DFT results

Hf2SnSTe4Se in #1 was studied in r2SCAN+D3(BJ) (remark: doubtful: it relaxed to a cell whose proportions differ from the given one's by over 8%), where its density of states within about 0.4 eV of the Fermi energy equals 0.322 states/eV per atom, its G_VRH equals 13.31 GPa, its VRH-averaged elastic modulus E equals 33.43 GPa, its largest normal-mode wavenumber at the simulation cell's Brillouin-zone center equals 293.4 cm⁻¹, its mixing energy relative to Hf2SnSSe5 and Hf2SnSTe5 in the Cm structure equals 10.21 meV/atom and its Poisson's ratio (Voigt–Reuss–Hill average) equals 0.256. In2Ga5P3As4 in #160 was studied in DFT-r2SCAN, where its volume equals 23.2 Å3/atom. Within DFT-PBEsol, Mg2Cd2Se3Te in #6 is found to have an effective mass of electrons of 0.12 m0. Within PBEsol+DMFT, MnFe2ZnN in #123 (biaxially strained by -1% in the (110) plane) is found to have a max. long-lived d moment (PM state) of 2.890 μB and a max. instantaneous d moment of 3.210 μB. TaW4 in R-3m was studied in DFT (LDA), where its density of states within about 0.2 eV of the Fermi energy equals 0.386 states/eV per atom. Within DFT-PBEsol, BiSeBr in #11 (applied [010]–[100] shear of +2.25%) is found to have a calculated E_gap of 1.19 eV. When unstrained BiSeBr (Pnma) is measured, the optical gap is 1.5 eV (light polarised E parallel to c). NiAgAl in #63 was studied in optB88-vdW (remark: doubtful: it relaxed to a cell whose proportions differ from the given one's by over 8%), where its formation energy per atom equals -0.30 eV atom⁻¹. LaTiIr2Ga in #119 was studied in DFT-PBEsol, where its density of states within about 0.2 eV of the Fermi energy equals 0.820 states/eV per atom, its G_VRH equals 20.27 GPa, its VRH-averaged elastic modulus E equals 58.15 GPa, its second-order elastic constant C11 equals 163.9 GPa, its second-order elastic constant C12 equals 130.7 GPa and its second-order elastic constant C13 equals 135.3 GPa. RbLi5H4At2 in #21 was studied in DFT-r2SCAN, where its formation energy per atom equals -0.62 eV atom⁻¹. AlIn2AuO6 in #2 was studied in DFT-PBEsol (remark: doubtful), where its harmonic mean of the directional hole effective masses equals 1.917 m0. HGaO2 in Cmc21 was studied in MN15, where its calculated E_gap equals 7.20 eV. In experiments on HGaO2 (Pnma), the band gap is 5.27 eV (film). AuIn2 in #166 was studied in DFT (LDA), where its calculated E_gap equals 0.00 eV. Measurements on AuIn2 (Fm-3m) find a band gap of 0 eV (a metal, no gap).